Computed values

[PBEsol] hexagonal tungsten carbide (P-6m2), -0.75% biaxial strain in the (11-20) plane: volume = 10 Å³/atom; vs experiment: unstrained WC (P-6m2): volume 10.32 Å³/atom (diffraction)
[r2SCAN] Hf2MnPt9 (P4/mmm), spins alternating (001) planes: net magnetic moment = 0.0 μB/atom